| formula | symmetry | case | method | result | lab value |
|---|---|---|---|---|---|
| tantalum carbide | #160 | - | optB88-vdW | calculated E_g 0.00 eV | - |
| tau-MnAl | P4/mmm | - | LDA | magnetization M 1.07 μB per atom | - |
| Ge9C | #8 | (010) plane strained biaxially by -1.5% | GFN1-xTB (tight binding) | volume per atom 21.3 Å^3/atom | - |
| ordered Sn0.25Si1.25Ge0.5C | #146 | - | mBJ | directionally averaged hole effective mass (harmonic mean) 0.433 m_e | - |
| Y3MnB7 | #63 | - | PBEsol | electronic DOS in a window of about ±0.4 eV centered on the Fermi energy 0.316 states/eV per atom; spin polarization near the Fermi level -13.74 %; largest on-site spin moment 0.271 μB | - |
| CuZn4 | #12 | +3% [100] uniaxial strain | PBE | volume per atom 14.3 Å^3/atom | - |
| SiC7 | P-43m | -1% biaxial strain in the (001) plane | Tersoff (force field) | volume per atom 6.6 Å^3/atom | - |
| 8H-zinc sulfide | - | - | MACE-MPA-0 (machine-learned potential) | volume per atom 20.2 Å^3/atom | volume 19.71 Å³/atom (8-layer polytype, diffraction) |
| WSSe | - | 2D slab | PBEsol | calculated E_g 1.82 eV | - |
| AlVN2H | #187 | - | PBEsol | electronic DOS in a window of about ±0.2 eV centered on the Fermi energy 0.252 states/eV per atom; spin polarization near the Fermi level -38.57 %; largest on-site spin moment 0.664 μB | - |
| ordered AlP0.25As0.75 | #38 | - | PBE | heat of formation -0.52 eV per atom | - |
| Ga6SbBi5 | #8 | -4.5% [010] uniaxial strain | PBEsol | lattice constant a 14.85 angstrom; b 4.256 angstrom; cell parameter along the c axis 12.84 angstrom; D_calc 7.193 g/cm3; mean distance to the closest neighbouring atom 2.689 angstrom; shortest center-to-vertex distance in the Bi coordination polyhedron 2.703 angstrom | - |